Computed values

NaMn2InSe4 (I-42m); SevenNet-l3i5 (machine-learned potential); volume 28.6 Å³/atom
delta-GaSe (P63mc), -1.2% biaxial strain in the (0001) plane; CHGNet 0.3.0+D3(BJ) (machine-learned potential); volume 23.5 Å³/atom [measured: unstrained GaSe (P63mc): volume = 24.41 Å³/atom (diffraction)]
B2NP (P-6m2), at a pressure of 4 GPa; GFN1-xTB (tight binding) (remark: doubtful: it relaxed to a cell whose proportions differ from the given one's by over 8%); volume 11.6 Å³/atom
Sr2AlFeO6 (P4/mmm); GGA-PBEsol; volume 10.8 Å³/atom